First-principles data

Task: estimate the PBEsol result for a neutral hafnium antisite on the molybdenum site in HfMoN<sub>2</sub> (P-6m2) (36-atom host supercell).
Answer: mean radial shift ⟨Δr⟩ of the defect's first neighbours (negative if inward) 0.050 Å and largest displacement of a host atom 0.055 Å

Q: What does RPBE give for Ge<sub>2</sub>Si(100) (Pmn2<sub>1</sub>) (H-capped slab of thickness 5.9 Å)?
A: The EA is 3.0 eV.

Task: estimate the PBE+D3 result for α-PbO2-type silicon(IV) oxide.
Answer: calculated energy band gap 5.6 eV
As measured, SiO2 (P3121) has a band gap of 8.6 eV (XPS valence edge plus core-level electron energy loss onset).

Task: estimate the PBEsol result for a (110) slab of GeNiSi (thickness ≈ 8 Å, Fe substituted for the outermost Si).
Answer: magnetization M 0.5 μB per atom

Task: estimate the LDA result for TiMoN<sub>2</sub> (P-6m2) (remark: doubtful: it includes the strain energy of another functional's geometry).
Answer: formation energy from the elements -1.7 eV/atom

Q: What does PBE give for Pt<sub>2</sub>STe (R3m)?
A: The D(E) averaged from about 0.2 eV below to about 0.2 eV above E<sub>F</sub> is 0.529 states/eV per atom and the Fermi velocity averaged over the Fermi surface is 6.554 10⁵ m/s.

Task: estimate the r2SCAN+rVV10 result for a sheet of Hf2ZrTiS8 (P2/m) (3 layers).
Answer: EA 5.7 eV

Q: What does PBE give for the (11-20) surface of SrGa2H2 (P-3m1) (8.9 Å film)?
A: The surface energy per unit area is 0.9 J/m2.